- monoclinic Ge₂N₈SiSn₃ (Pm, No. 6), +2% biaxial strain in the (001) plane, other dimensions held: DFT-r2SCAN mean distance to the nearest neighbour 1.881 Å, shortest distance from N to its first shell of neighbours 1.743 Å, longest distance from N to its first shell of neighbours 2.119 Å
- tetragonal lithium manganese arsenate (I-4, No. 82), +1.6% uniaxial strain along [001], other dimensions held: DFT-PBE (remark: doubtful) hole mass (harmonic mean over directions) 8.883 m_e
- 4H hexagonal metallic silver, +6.75% shear strain between [1-100] and [0001]: PW91 calculated band gap 0.0 eV; vs lab value: unstrained Ag (Fm-3m): band gap = 0 eV (a metal, no gap)
- tetragonal CoMnNa₂O₄ (I-4m2, No. 119): DFT-PBEsol net magnetic moment 0.5 μB/atom